Calculated properties

compound	symmetry	case	method	remark	atomic volume [Å3/atom]	measured
tetragonal Li2Au	I4/mcm	-	MACE-MPA-0 (machine-learned potential)	-	18.6	-
Cr6ZnGeC2	P4/mmm	-	LDA	-	10.7	-
cubic ZrSiO4	F-43m	-	r²SCAN	-	23.4	ZrSiO4 (I41/amd): volume 10.95 Å³/atom (diffraction)
TiS	P63/mmc	+0.75% biaxial strain in the (0001) plane	LDA	-	14.1	unstrained TiS (P63/mmc): volume 15.18 Å³/atom (diffraction)
rhombohedral Tl3SbTe3	R3m	-	PBE	-	37.9	-
Mn3AgN	P-4m2	-1% biaxial strain in the (001) plane	PBE	-	12.3	unstrained Mn3AgN (Pm-3m): volume 12.99 Å³/atom (diffraction)
orthorhombic Hf3SiO8	Immm	-2.25% equibiaxial strain in (100)	PET-OMat-S (machine-learned potential)	-	11.1	-
tetragonal Ga5InN6	P4/mmm	-	PBEsol	-	10.0	-
tetragonal TlInAs2	P4/mmm	-	PET-MAD-S 1.6 (machine-learned potential)	-	25.5	-
ZrRu2	P63/mmc	-	r²SCAN	-	16.4	volume 16.23 Å³/atom (diffraction)
cubic V3Al	Pm-3n	FM state	PBEsol	doubtful	13.4	-
orthorhombic In2TeO	Ama2	-	LDA	-	23.9	-
monoclinic Pt5RuGe2Si	Pm	-1% equibiaxial strain in (100)	PBE	-	15.4	-
beta-H2CdO2	-	+0.5% equibiaxial strain in (0001)	LDA	-	9.4	unstrained H2CdO2 (Cm): volume 9.85 Å³/atom (diffraction)
GaBSb2	R3m	at 3 GPa	MACE-MPA-0 (machine-learned potential)	-	22.6	-
monoclinic Pb2ZrRuO6	C2/m	-	SevenNet-0 (machine-learned potential)	-	13.6	-